compound, symmetry, system, functional, remark, result, lab value
CaPbTi2O6, P4/mmm, -, PET-MAD-S 1.6 (machine-learned potential), -, volume 12 Å³ per atom, -
RbSnI3, "Pm-3m, no. 221", -, PET-OMAD-S (machine-learned potential), -, shear modulus (Hill average) 6.42 GPa; Young's modulus (Hill average) 16.79 GPa; elastic constant C11 41.50 GPa; elastic constant C12 1.12 GPa; elastic constant C44 2.21 GPa; Poisson's ratio (Hill average) 0.308, -
TiCrWN3, "P3m1, no. 156", at 6 gigapascals, LAK, -, net magnetic moment 0.3 μB per atom, -
Cs3Bi, "Fm-3m, no. 225", at 2 gigapascals, PBE+D3(BJ), -, Poisson's ratio (Hill average) 0.327, -
WZ AlAs, -, -, CHGNet 0.3.0 (machine-learned potential), without LO-TO splitting, highest zone-center phonon frequency 202 cm⁻¹, "AlAs (zinc blende, F-43m): highest zone-centre phonon 363 cm⁻¹ (Raman)"
rock salt NbN, -, at 9 gigapascals, PET-OMAD-S (machine-learned potential), -, bulk modulus 355 GPa, NbN (Fm-3m) at ambient pressure: bulk modulus 348 GPa
Pt3Zn3AlIn, "Amm2, no. 38", -, MACE-MPA-0 (machine-learned potential), -, lowest optical phonon at the zone centre (negative if imaginary) 42.35 cm⁻¹, -
HfTiNb2O8, "C222, no. 21", -, DFT (PBEsol), -, calculated band gap 0.0 eV, -